DFT (PBE) predicts that rock-salt NTi (-3.6% uniaxial strain along [111]) has a mean density of states in a window of roughly ±0.2 eV centred on E_F of 0.414 states/eV per atom, a ⟨v_F⟩ of 7.049 10⁵ m/s, an E(ε) − E(0) of 16.40 meV/atom and a uniaxial normal stress (compression negative) of -14.79 GPa.
PET-OMat-S (machine-learned potential) gives OZn (space group #216) (-1% biaxial strain in the (111) plane) a volume of 12.2 Å3/atom. Experimentally, unstrained OZn (P63mc) has a volume of 11.80 Å³/atom (diffraction).
SevenNet-0 (machine-learned potential) gives Co3Ge2SiZr3 (space group #174) a volume of 15.4 Å3/atom.
DFT (PBEsol) gives HfZrTi2O8 (space group Pm) a volume of 10.6 Å3/atom.
PET-OMat-S (machine-learned potential) gives Co2MnPt (space group #99) an isotropic shear modulus μ (Hill approximation) of 77.43 GPa and a Hill Young's modulus E_H of 203.5 GPa.
HSE06@PBE gives SbI3Cl8 (space group P-1) (+1% uniaxial strain along [100], other dimensions held) a calculated min. direct gap of 1.898 eV.
DFT (PBEsol) gives IInLiP (space group #160) (at 2 GPa) an a-axis lattice constant of 3.995 Å, a c of 19.91 Å, a density of 5.060 g/cm^3, an avg. NN distance r_NN of 2.671 Å, a minimum first-shell distance around P of 2.520 Å and a longest center-to-vertex distance in the P coordination polyhedron of 2.520 Å.
r2SCAN meta-GGA predicts that Hf2O6Sn (space group #164) has an electron effective mass of 0.63 m_0.